Simulation summary

Q: What does HSE give for B6As5Sb (space group Pm)?
A: The theoretical Eg is 1.54 eV.

Task: estimate the evGW0@r²SCAN result for VTlF8 (space group Amm2) (on the lattice of TlNbF8).
Answer: theoretical Eg 4.57 eV

Task: estimate the r²SCAN0 result for Ga4GeO4 (space group Cmc2_1).
Answer: theoretical Eg 3.81 eV

Q: What does HSE give for Sc3TiN4 (space group P2/c)?
A: The theoretical Eg is 0.00 eV.

Task: estimate the HSE06+D3 result for Li2TeCl6 (space group P-31m) (+4.5% uniaxial strain along [1-100]).
Answer: theoretical Eg 3.49 eV

Task: estimate the HSE03 result for AlSnMn2 (space group P4/mmm).
Answer: theoretical Eg 0.00 eV

Q: What does HSE06+D3(BJ) give for Sn3S4Te2 (space group P3m1) (+2% biaxial strain in the (0001) plane)?
A: The theoretical Eg is 0.00 eV.

Task: estimate the BLYP result for InTlB2O6 (space group R-3) (-1% biaxial strain in the (11-20) plane).
Answer: theoretical Eg 1.71 eV

Task: estimate the GW (G0W0 from r²SCAN) result for Cd8Mg2S6TeSe3 (space group Pm) (at 4 GPa).
Answer: theoretical Eg 2.17 eV

Task: estimate the revTPSS result for Zn2Ag3F7 (space group I4/mmm) (at 4 GPa).
Answer: theoretical Eg 1.03 eV

Q: What does HSE give for Pt2Co4Fe2Mn (space group P3m1) (+2% biaxial strain in the (0001) plane)?
A: The theoretical Eg is 0.00 eV.

In the lab, unstrained AgGaS2 (chalcopyrite, I-42d) shows a band gap of 2.69 eV (300 K, direct).
Task: estimate the GGA-PBEsol result for silver gallium sulfide (space group R-3m) (on the lattice of AgInS2).
Answer: theoretical Eg 0.00 eV

Q: What does MS1 give for Hf3SSe3Te2 (space group Cm) (remark: doubtful: the gap is so narrow that the bands may be crossed or inverted)?
A: The theoretical Eg is 0.04 eV.

Q: What does PBEsol+SOC give for L12 Co3Al (-1.5% biaxial strain in the (001) plane)?
A: The theoretical Eg is 0.00 eV.

Task: estimate the DSH result for Ca2OF2 (space group P-3m1).
Answer: theoretical Eg 8.79 eV

Task: estimate the r²SCAN result for Sn2TiIn3O6 (space group C2/c).
Answer: theoretical Eg 0.00 eV

Q: What does DD-RSH-CAM give for CaNaSbCl6 (space group P312)?
A: The theoretical Eg is 5.35 eV.

Task: estimate the GGA-PBEsol result for SnGe2STe2 (space group Imm2).
Answer: theoretical Eg 0.00 eV

Experimentally, FeGe2 (I4/mcm) has a band gap of 0 eV (metallic, no gap).
Task: estimate the HSE result for iron digermanide (space group C2/m).
Answer: theoretical Eg 0.00 eV

Task: estimate the v2-sregTM result for CoGaF6 (space group R-3) (-0.75% uniaxial strain along [0001]) (remark: doubtful: the run may have ended in a false, metastable or unconverged electronic or spin state).
Answer: theoretical Eg 0.00 eV

Q: What does HSE give for Mn5Ca5O13 (space group P4/m) (remark: not the ground state; doubtful)?
A: The theoretical Eg is 0.43 eV.

Q: What does HSE give for AgCd2AlSe4 (space group Cm) (+3% uniaxial strain along [100], other dimensions held)?
A: The theoretical Eg is 1.10 eV.

Q: What does HSE give for ZnCu2Ca2 (space group Immm)?
A: The theoretical Eg is 0.00 eV.

Q: What does HSEsol give for PtHfS3Te (space group P3m1) (on the lattice of TiPtS3Te)?
A: The theoretical Eg is 0.42 eV.